Simulation summary

Calculations on orthorhombic TaSbO5 in Amm2 with PBE yield a volume of 14.4 Å³/atom.
Calculations on a sheet of ZrSSe (on the lattice of SnSSe) with HSE06@PBE yield a computed band gap of 1.80 eV.
With SCAN, we obtain for a sheet of W2HfMoS4Se4 a density of states within about 0.2 eV of the Fermi level of 0.379 states/eV per atom.
With PBEsol, we obtain for monoclinic ordered ZnS0.1Se0.8Te0.1 in Cm (-3% biaxial strain in the (001) plane, other dimensions held) (remark: doubtful) a hole mass (harmonic mean over directions) of 0.279 m_e.
With rSCAN, we obtain for Mn2OS in P-6m2 (at 10 GPa) a density of states within about 0.2 eV of the Fermi level of 0.535 states/eV per atom, a mean Fermi velocity of 2.674 10⁵ m/s, a spin polarisation near the Fermi level of -4.81 % and a largest spin moment on one atom of 2.871 μB.
Calculations on hexagonal AgSn in P-6m2 with r²SCAN yield a lowest optical phonon at the zone centre (negative if imaginary) of 59.74 cm⁻¹.
Calculations on trigonal Mg3Sb2 in P-3m1 with PBEsol yield a shear modulus (Hill average) of 19.26 GPa, a Young's modulus (Hill average) of 50.63 GPa, an elastic constant C11 of 76.48 GPa, an elastic constant C12 of 39.54 GPa and an elastic constant C13 of 23.90 GPa. Measurements on it find a shear modulus of 15.7 GPa (resonant ultrasound spectroscopy) and a Young's modulus of 41 GPa (approximate value).
With SevenNet-l3i5 (machine-learned potential), we obtain for trigonal SrMn2As2 in P-3m1 (-1.6% biaxial strain in the (0001) plane) an energy relative to the unstrained cell of 3.723 meV/atom and a mean in-plane stress, positive in tension of -1.795 GPa.
Calculations on orthorhombic ordered PbS0.5Te0.5 in Pmm2 (+3% biaxial strain in the (100) plane) with PBEsol yield a volume of 31.8 Å³/atom.
With Stillinger-Weber (force field), we obtain for rhombohedral ordered ZnS0.6Te0.4 in R3m (-1% uniaxial strain along [11-20]) a volume of 23.3 Å³/atom.
With PBE, we obtain for BaPd2PAs in P4/mmm a volume of 22.1 Å³/atom.
With r²SCAN, we obtain for Zr2CN in C2/m a density of states within about 0.2 eV of the Fermi level of 0.243 states/eV per atom.
With PET-OMAD-S (machine-learned potential), we obtain for rock-salt TaC in Fm-3m (+1.5% uniaxial strain along [111]) an energy relative to the unstrained cell of 2.040 meV/atom and a uniaxial stress, positive in tension of 4.163 GPa.
Calculations on orthorhombic TiVGe2Si2 in F222 (-0.8% uniaxial strain along [100]) with LDA yield a density of states within about 0.2 eV of the Fermi level of 0.367 states/eV per atom.
Calculations on trigonal ZnPtSe2 in P-3m1 with PBE yield a density of 8.802 g/cm³, a mean distance to the nearest neighbour of 2.664 Å, a lattice constant a of 4.143 Å, a lattice constant c of 5.311 Å and a mean distance from the Zn site to its 8 nearest neighbours of 2.766 Å.
With PBE, we obtain for orthorhombic MnFe2Pt2Pd7 in Pmm2 a net magnetic moment of 1.10 μB/atom.
With LDA, we obtain for a free-standing 2D crystal of BiSbSe3 an electron affinity of 5.01 eV.
Calculations on monoclinic IrCoGeSi in P21 (+1% uniaxial strain along [001]) with r²SCAN yield a longest distance from Si to its first shell of neighbours of 3.102 Å and a mean transverse strain of -0.366 %.
Calculations on CuPt-ordered In0.5Ga0.5As (+1.2% biaxial strain in the (0001) plane) with PET-OMat-S (machine-learned potential) (remark: without LO-TO splitting) yield a highest zone-center phonon frequency of 230 cm-1.
With LDA, we obtain for tetragonal ordered Nb0.5Ta0.5C in P4/mmm a density of states within about 0.2 eV of the Fermi level of 0.325 states/eV per atom and a mean Fermi velocity of 8.738 10⁵ m/s.
Calculations on trigonal Cd5ZnS5Se in P3m1 (at 1 GPa) with PBE yield a lowest optical phonon at the zone centre (negative if imaginary) of 25.03 cm⁻¹.
Calculations on orthorhombic ordered W0.75Mo0.25Se2 in Pmm2 with HSEsol yield a computed smallest direct gap of 1.525 eV.
With PBEsol, we obtain for tetragonal ordered InAs0.5P0.5 in P-4m2 (remark: doubtful: the gap is so narrow that the bands may be crossed or inverted) a computed smallest direct gap of 0.090 eV.
With GW (G0W0 from PBE), we obtain for tetragonal Ge2CO2 in I-4m2 (+1% biaxial strain in the (001) plane) a computed smallest direct gap of 2.720 eV.